ZnAu$_{2}$PdY$_{4}$ (space group R$\bar{3}$m), ε_[11$\bar{2}$0] = +2%, uniaxial; r²SCAN+SOC; density of states within about 0.2 eV of the Fermi energy 0.525 states/eV per atom
ε-SnCu$_{3}$ (space group Pmmn); r²SCAN; formation energy per atom 0.0 eV atom⁻¹; vs observed: formation enthalpy -32.8 kJ/mol (orthorhombic Cu3Ti type)
Zr$_{4}$P (space group Pm$\bar{3}$m); PBEsol; ν (Hill average) 0.296; longitudinal wave speed c$_{L}$ in a polycrystal 5.672 km s⁻¹; v$_{t}$ (polycrystal) 3.051 km s⁻¹; Debye temperature Θ$_{D}$ from the average sound velocity 356.8 K
In$_{4}$C$_{3}$ (space group R$\bar{3}$m), ε_[11$\bar{2}$0] = +4.5%, uniaxial; TM; density of states within about 0.2 eV of the Fermi energy 0.053 states/eV per atom
Al$_{2}$Fe$_{3}$ (space group Fdd2), under biaxial strain of -2.4% in the (010) plane; PET-OMat-S (machine-learned potential); ΔE vs. the undeformed cell 13.52 meV per atom; half-trace of the in-plane stress tensor (compression negative) -7.471 GPa
scheelite-type MoBaO$_{4}$, under biaxial strain of -1.5% in the (001) plane; HSE06; volume 17 Å³/atom; vs observed: unstrained MoBaO4 (I41/a): volume 16.67 Å³/atom (298 K, diffraction)
Sn$_{2}$InNi$_{4}$Sb (space group Pmm2); PBEsol; formation energy per atom -0.2 eV atom⁻¹
PbS (space group I4/mmm); rev-vdW-DF2; volume 29 Å³/atom; vs observed: PbS (Fm-3m): volume 26.06 Å³/atom (250 K, diffraction)
Mn$_{2}$Sc (space group Fd$\bar{3}$m); PBEsol; calculated density 6.405 g/cm3; mean nearest-neighbor separation 2.560 Å; lattice constant a 6.848 Å; avg. NN distance at the Mn site (6 neighbors) 2.421 Å
MoLi$_{2}$NaF$_{6}$ (space group R$\bar{3}$); MS1; net spin moment 0.3 μB per atom
Al$_{4}$Co$_{6}$Rh$_{3}$Ag$_{3}$ (space group Cm); LDA; density of states within about 0.4 eV of the Fermi energy 0.900 states/eV per atom; DOS spin polarization near E$_{F}$ -55.94 %; maximum site-projected spin moment 1.692 μB
Pt$_{2}$Mg$_{4}$YSr (space group Amm2), ε_[100] = -1%, uniaxial; PBEsol; density of states within about 0.2 eV of the Fermi energy 0.583 states/eV per atom; ΔE vs. the undeformed cell 0.413 meV per atom; stress along the uniaxial loading direction (positive for tension) -0.598 GPa
CdPbS$_{2}$ (space group P4/mmm); r²SCAN+SOC; volume 23 Å³/atom
NaBaHgSb (space group F-43m); PBEsol (remark: doubtful); average ε$_{∞}$ 21.25; isotropically averaged refractive index n(λ → ∞) 4.610
LaCa$_{3}$Se$_{4}$ (space group Cmmm); PBEsol; formation energy per atom -2.0 eV atom⁻¹
Ni3P (space group I-4), -2.4% uniaxial strain along [001]; r²SCAN; volume 11 Å³/atom; vs observed: unstrained Ni3P (I-4): volume 10.98 Å³/atom (diffraction)
graţianite (Bi$_{2}$MnS$_{4}$), alternating spin-up and spin-down (001) planes; WC (remark: doubtful: it includes the strain energy of another functional's geometry); total energy relative to the ferromagnetically initialized calculation -7.76 meV per Mn atom
RbSeO$_{2}$F (space group P2$_{1}$/m); r²SCAN (remark: doubtful); directionally averaged hole effective mass (harmonic mean) 3.954 mₑ
Nb$_{3}$O$_{5}$ (space group P1); r²SCAN (remark: doubtful: the gap is so narrow that the bands may be crossed or inverted); calculated VBM–CBM gap 0.1 eV
VCo$_{2}$Si$_{2}$ (space group I4/mmm); PET-OMat-S (machine-learned potential); incompressibility 188 GPa
C10H6Te2 (space group P-1), -2.4% biaxial strain in the (001) plane; rVV10; CBM effective mass 1.40 mₑ
ZrCu$_{2}$Cs$_{2}$Te$_{4}$ (space group C222), under biaxial strain of -2.25% in the (001) plane; PBEsol; ΔE vs. the undeformed cell 6.313 meV per atom; half-trace of the in-plane stress tensor (compression negative) -1.327 GPa
Hg$_{2}$SnZn$_{3}$S$_{6}$ (space group P1); PBEsol (remark: without LO-TO splitting); maximum zone-center phonon frequency (no LO-TO splitting) 325 cm⁻¹
AlMo$_{4}$Ti$_{5}$ (space group P4/mmm); PET-OMat-S (machine-learned potential); formation energy per atom -0.1 eV atom⁻¹